{"formula": "Sr3Ca3As4P2", "sg": "P-62m", "xc": "HSE06 hybrid DFT", "theoretical Eg [eV]": 0.74}
{"formula": "Hg3STe2", "sg": "I-4m2", "case": "(100) surface, 8.9 Å film", "xc": "N12-SX", "theoretical Eg [eV]": 1.04}
{"formula": "InGaN2(010) surface", "sg": "Pmc2_1, No. 26", "case": "film 11.6 angstroms in thickness", "xc": "DFT-LDA", "theoretical Eg [eV]": 0.57, "observed": "In0.5Ga0.5N (alloy, wurtzite, P63mc): band gap = 1.75 eV (film, 295 K, optical absorption)"}
{"formula": "Sb4SiSe2S6", "sg": "R3m", "xc": "HSE06 hybrid DFT", "theoretical Eg [eV]": 1.41}